Q: What does SevenNet-0 (machine-learned potential) give for Lu3PBi2 (P-3m1)?
A: The elastic stiffness coefficient c44 is 39.23 GPa, the Poisson's ratio from the Hill-averaged bulk and shear moduli is 0.340, the longitudinal acoustic velocity (polycrystalline average) is 3.150 km s⁻¹, the shear sound speed (polycrystalline) is 1.551 km s⁻¹ and the Debye characteristic temperature from elastic data is 173.6 K.

Q: What does RPA@PBEsol give for IrPt (I41/amd) (remark: doubtful: it includes the strain energy of another functional's geometry)?
A: The formation enthalpy is 0.05 eV/atom.

Task: estimate the PBEsol result for Hg2GeSiAs4 (#42) (remark: doubtful: it relaxed to a cell whose proportions differ from the given one's by over 8%).
Answer: formation enthalpy 0.08 eV/atom

Q: What does r2SCAN give for Ta3Nb4Ir6 (#166)?
A: The formation enthalpy is -0.59 eV/atom.

Q: What does r2SCAN give for Cd5HgS5Se (Cm)?
A: The calculated band gap is 1.10 eV.

Experimentally, LuNi5 (P6/mmm) has a volume of 13.39 Å³/atom (diffraction).
Task: estimate the BEEF-vdW result for LuNi5 (#191).
Answer: atomic volume 13.6 Å³/atom

Task: estimate the PBEsol result for TmCd3 (#221).
Answer: DOS within ~0.2 eV of EF 3.060 states/eV per atom, mean carrier speed at the Fermi energy 1.459 10⁵ m/s, spin polarization ratio near the Fermi energy -80.69 % and maximum local spin moment 1.276 μB

Task: estimate the vdW-DF-cx result for Pt2Se3 (Cmcm) (remark: doubtful: it includes the strain energy of another functional's geometry).
Answer: formation enthalpy -0.10 eV/atom

Q: What does r2SCAN give for Pb4Sn3S6Se (#8) (-1% strain applied along the [010] axis)?
A: The atomic volume is 26.4 Å³/atom.

As measured, unstrained PbO2 (P42/mnm) has a volume of 13.88 Å³/atom (diffraction).
Q: What does mBEEF give for pyrite-type PbO2 (-0.5% (001) biaxial strain)?
A: The atomic volume is 13.0 Å³/atom.

Q: What does PBEsol give for Ag3TaS3Te (#160)?
A: The formation enthalpy is -0.42 eV/atom.

Q: What does r2SCAN-L give for pyrochlore Lu2V2O7 (FM spin arrangement)?
A: The atomic volume is 11.1 Å³/atom.